DFT results

Neutral Mo_Al (next to 8 Al, 1 Mo and 3 Ti) in Al6 Mo1 Ti1 (space group C2/m) (24 atoms per supercell, pure elements as reference) was studied in PBEsol, where its E_f equals 1.32 eV.
Within SCAN, Nb1 O10 Ta2 V1 (space group Pm) (remark: doubtful) is found to have a CBM effective mass of 1.97 m_0.
Within PBEsol, the (010) surface of TlBiCl4 (space group Cmmm) (10.1 Å film) is found to have a mean nearest-neighbour (NN) spacing of 2.771 Å, a distance between the top and bottom atomic planes of the slab of 9.015 Å and a separation of the closest pair of atoms of 2.675 Å.
Ba_La in La1 Ru3 Si2 (space group P6/mmm) (1/6 substitution) was studied in PET-OMat-S (machine-learned potential) (remark: doubtful: this method may have relaxed the cell to another structure than the given one), where its substitutional energy equals 1.79 eV.
The (11-20) surface of Al2PAs (space group R3m) (9.9 Å film) was studied in PBE+D3(BJ) (remark: doubtful: it includes the strain energy of another functional's geometry), where its surface energy equals 1.05 J/m2.
Within LDA, a neutral F interstitial in rutile SnO2 (space group P42/mnm) (24-atom cell) is found to have a total magnetization of the cell of 1 μB and a largest atomic spin magnetic moment of 0.324 μB.
In experiments on CdSe (wurtzite, P63mc), the electron affinity is 4.95 eV (300 K). a (110)-oriented sphalerite-type CdSe surface (8.8 Å thick film) was studied in HSE06@PBE, where its EA equals 4.23 eV.
The (110) surface of Mg4ZnO5 (space group C2/m) (11.3 Å film) was studied in PBE, where its IP equals 4.97 eV.
Ga1 In1 Se2 (space group R3m) was studied in PET-OMAD-S+D3(BJ) (machine-learned potential), where its softest optical mode frequency at q = 0 (negative if unstable) equals 40.60 1/cm.
TiNbGe4 (space group F222) was studied in PBEsol, where its density of electronic states g(E) within roughly 0.4 eV on either side of the Fermi level equals 0.364 states/eV per atom.
Neutral Zn_Sn in Cu2 S4 Sn1 Zn1 (space group I4̄) (calculated in a cell of 32 atoms) was studied in PBE, where its calculated largest energy gap near the Fermi level equals 0.430 eV and its calculated highest occupied to lowest unoccupied eigenvalue gap equals 0.000 eV.
Within r²SCAN, a (001)-oriented rutile HfO₂ surface (space group P4₂/mnm) (14.6 Å thick film) is found to have an IP of 5.84 eV.
A two-dimensional structure of Hf1 S2 Se2 Ti1 (space group P2/m) (3-layer-thick film) was studied in LDA, where its density of electronic states g(E) within roughly 0.2 eV on either side of the Fermi level equals 0.129 states/eV per atom.
L12 Fe₃Ni was studied in LDA, where its net magnetization equals 1.33 μB per atom.
Within PBE, a (010) film of ZrTiSi2 (about 14 Å thick (on the ordered crystal's own axes), with Nb for the outermost Zr) is found to have a work function φ of 3.39 eV.
A sheet of InGaS2 (space group R3m) (3 layers) was studied in SevenNet-l3i5+D3(BJ) (machine-learned potential), where its cleaving energy equals 0.27 J/m2.
Ga_Zn (site 4 of 5) in S3 Se2 Zn5 (space group R3m) (20% Ga substitution) was studied in PBEsol, where its calculated largest energy gap near the Fermi level equals 0.656 eV and its calculated highest occupied to lowest unoccupied eigenvalue gap equals 0.000 eV.
Within rev-vdW-DF2, a two-dimensional structure of Cr1 Ge1 Te3 (space group R3̄) (layer count 1) (remark: doubtful: the gap is so narrow that the bands may be inverted) is found to have a CBM effective mass of 0.71 m_0.
In experiments on Ga1 Li2 (Cmcm), a = 4.562, b = 9.542, c = 4.364 Å (diffraction, on the paper's own axes). Within PBEsol, Ga1 Li2 (space group Cmcm) (remark: doubtful) is found to have a unit cell dimension a of 4.496 Å, a b-axis lattice constant of 9.474 Å and a c lattice constant of 4.314 Å.
Within PBEsol, Cu1 Fe3 (space group Pm3̄m) is found to have a free-carrier plasma energy averaged over all directions of 5.531 eV, a (ρλ)_avg over directions of 6.296 10⁻¹⁶ Ω m², a Poisson's ratio νH in the Hill approximation of 0.291, a polycrystalline longitudinal elastic wave velocity vl of 5.679 km/s, a transverse sound velocity vt of the polycrystalline aggregate of 3.085 km/s and a θD from elastic constants of 462.6 K.
Within WC, a (010)-oriented Hf1 O4 W1 surface (space group Pmmm) (17.1 Å thick film) is found to have a work function φ of 3.35 eV.
In experiments on Fe (bcc, Im-3m), the mean surface energy is 2.1 J/m². Within MACE-MPA-0 (machine-learned potential), a (110)-oriented bcc Fe surface (space group Im3̄m) (3.9 Å thick film) is found to have a surface energy of 2.26 J/m2.
Co1 Ru1 (space group Cmcm) was studied in PBEsol, where its density of electronic states g(E) within roughly 0.2 eV on either side of the Fermi level equals 1.263 states/eV per atom and its Fermi velocity averaged over the Fermi surface equals 2.572 10⁵ m/s.
Within PBE, W_Ta in cubic double perovskite Ba₂YTaO₆ (1/4 substitution) is found to have a unit cell dimension a of 8.514 Å, an average of the 6 shortest interatomic distances from the doping site of 1.985 Å and a ΔV_atom/V_atom of -0.457 %.